First-principles data

Formula & Symmetry & System & lab value & Method & Remark & Calculated VBM–CBM gap [eV] \\
\hline
CaRu2Si2Sr & P4mm, no. 99 & - & - & HSEsol & - & 0.00 \\
MgSeTe2Zn2 & P3m1, no. 156 & - & - & HSE12s & - & 1.62 \\
Ag2BGaSSe3 & P1, no. 1 & biaxially strained by +2% in the (001) plane, cell otherwise fixed & - & hybrid DFT (HSE06) & - & 2.01 \\
Ag2Zn & I4/mmm, no. 139 & biaxially strained by +2.4% in the (100) plane, cell otherwise fixed & - & optB88-vdW & - & 0.00 \\
AgO4VZn & I-4, no. 82 & biaxially strained by +1.6% in the (100) plane, cell otherwise fixed & - & hybrid DFT (HSE06) & - & 3.99 \\
Ni3Sn & P6_3/mmc, no. 194 & biaxial ε_∥ = +0.8%, (0001) plane & unstrained Ni3Sn (P63/mmc): band gap = 0 eV (metallic, no gap) & optB88-vdW & - & 0.00 \\
α-GeTe & R3m, no. 160 & biaxial ε_∥ = +0.5%, (0001) plane & unstrained GeTe (distorted rock salt, R3m): band gap = 0.6 eV & DD-r2SCANH & - & 0.72 \\
Cu4NbZn & F-43m, no. 216 & - & - & DFT (r2SCAN) & - & 0.00 \\
F6PbSr & R-3, no. 148 & - & - & LDA (VWN) & - & 3.75 \\
In2SnS & I-42d & - & - & mBJ & - & 0.18 \\
In2Sb2Yb & P-3m1, no. 164 & - & - & hybrid DFT (HSE06) & - & 0.00 \\
Cu2GaZn4 & I4/mmm, no. 139 & - & - & HSEsol & - & 0.00 \\
Al5N2P3 & Imm2, no. 44 & - & - & evGW0@r2SCAN & - & 1.20 \\
chalcopyrite CdP2Sn & - & shear strain of +2.25% between the [001] and [100] directions & CdP2Sn (chalcopyrite, I-42d): band gap = 1.16 eV (300 K, direct, undoped) & rMGGAC & - & 1.53 \\
OsRe7 & P-6m2, no. 187 & - & - & WC & - & 0.00 \\
AuBiSr2 & Fm-3m, no. 225 & - & - & TM & - & 0.36 \\
In5GaP4Sb2 & P3m1 & - & - & hybrid DFT (HSE06) & - & 0.00 \\
Ga2In2N3Sb & R3m, no. 160 & pressure: 4 GPa & - & SOGGA11 & - & 0.00 \\
Au2Cu2InSn & I4mm & - & - & hybrid DFT (HSE06) & - & 0.00 \\
PSTi & P4/nmm, no. 129 & - & - & hybrid DFT (HSE06) & - & 0.00 \\
InO8ScW2 & P-3m1, no. 164 & - & - & DD-r2SCANH & doubtful: the result may owe much to the strain of another method's geometry & 5.95 \\
BiS5SbSn2 & R3m, no. 160 & - & - & r2SCAN+rVV10 & - & 0.00 \\
AlGaSb2 & C2/m, no. 12 & - & - & hybrid DFT (HSE06) & - & 0.54 \\
BaC2 & C2/m & - & - & DD-r2SCANH & - & 4.65 \\
In4AlAs5 & I-4m2 & - & - & DFT-LDA & doubtful: the gap is so narrow that the bands may be crossed or inverted & 0.03 \\
Cl2FRb & P4/mmm, no. 123 & uniaxially strained by +0.5% along [100] & - & BEEF-vdW & - & 2.44 \\
CCdN2 & R-3m, no. 166 & - & - & hybrid DFT (HSE06) & - & 3.63 \\
CInSc2 & R3m, no. 160 & - & - & mBEEF & - & 0.00 \\
wurtzite AlP & P63mc & at 2 GPa & AlP (zincblende, F-43m) at ambient pressure: band gap = 2.41 eV (300 K, indirect) & AK13 & - & 3.13 \\
Ta3VPt4Al4 & P-43m & - & - & BEEF-vdW & - & 0.24 \\
Mg3STe2 & Cc, no. 9 & - & - & DD-PBE0 & - & 3.58 \\
O3SnSr & Imma, no. 74 & shear strain of +1.5% between the [010] and [100] directions & unstrained O3SnSr (orthorhombic perovskite, Pnma): band gap = 4.27 eV (indirect) & DD-RSH-CAM & - & 4.92 \\